Calculated properties

## ZnPt5Ni2 [Pbam]
r2SCAN meta-GGA results
minimum Pt–Zn interatomic distance: 2.61 angstrom
minimum Ni–Pt interatomic distance: 2.64 angstrom

## Nb3Rb2O5Cl7 [C2/c]
r2SCAN meta-GGA results
3p-projected electron count per Cl site in the occupied bands: 5.5
mean energy of the filled chlorine 3p states measured from the valence band edge: -1.14 eV

## WPuB3 [P21/m]
r2SCAN meta-GGA results
6d-projected electron count per Pu site in the occupied bands: 2.4
band center ε_6d − E_F of occupied Pu states: -3.78 eV
5f-projected electron count per Pu site in the occupied bands: 5.3
band center ε_5f − E_F of occupied Pu states: -1.15 eV
5d-projected electron count per W site in the occupied bands: 4.7
band center ε_5d − E_F of occupied W states: -3.61 eV

## CuRhSrSi2 [I-4m2]
r2SCAN meta-GGA results
volume-normalised absorption cross-section of a small spherical particle in water over 400–700 nm: 27 μm²/μm³
volume-normalised absorption cross-section of a small spherical particle in water over 700–1350 nm: 6.5 μm²/μm³

## MoO3 [P6/mmm]
r2SCAN meta-GGA results
in-plane (ab) hole effective mass: 3.1 m_0
hole effective mass along c: 1.2 m_0

## OsMg2Na3O6 [C2/m]
r2SCAN meta-GGA results
net spin moment: 0.0 μ_B/atom

## IrRhCr2 [Pmm2]
r2SCAN meta-GGA results
net spin moment: 0.0 μ_B/atom

## PuInCdBr6 [P-31c]
r²SCAN+U results
ΔE_f: -1.4 eV/atom

## Mo2Cs3O7Br [P63/mmc]
r2SCAN meta-GGA results
electron effective mass m*: 7.40 m_0

## CrAgLi2Cl6 [R3]
r²SCAN+U results
minimum Cr–Cl interatomic distance: 2.37 angstrom
minimum Li–Cl interatomic distance: 2.49 angstrom
minimum Ag–Cl interatomic distance: 2.64 angstrom

## Fe2Sr2OS2F2 [I4/mmm]
r2SCAN meta-GGA results
antiferromagnetic-to-paramagnetic transition temperature: 123 K
mean-field transition temperature T_MF: 314 K
T_CW: -122 K
energy span of the magnon dispersion: 55 meV
spin-wave velocity v_sw (maximum): 16 km/s
lab value: Néel temperature = 106 K (by magnetisation measurement, on a polycrystal)

## Zn3Ta4Y2N3 [C2/c]
r2SCAN meta-GGA results
4d-projected electron count per Y site in the occupied bands: 2.2
band center ε_4d − E_F of occupied Y states: -2.86 eV
5d-projected electron count per Ta site in the occupied bands: 3.8
band center ε_5d − E_F of occupied Ta states: -3.18 eV
3d-projected electron count per Zn site in the occupied bands: 9.9
band center ε_3d − E_F of occupied Zn states: -7.36 eV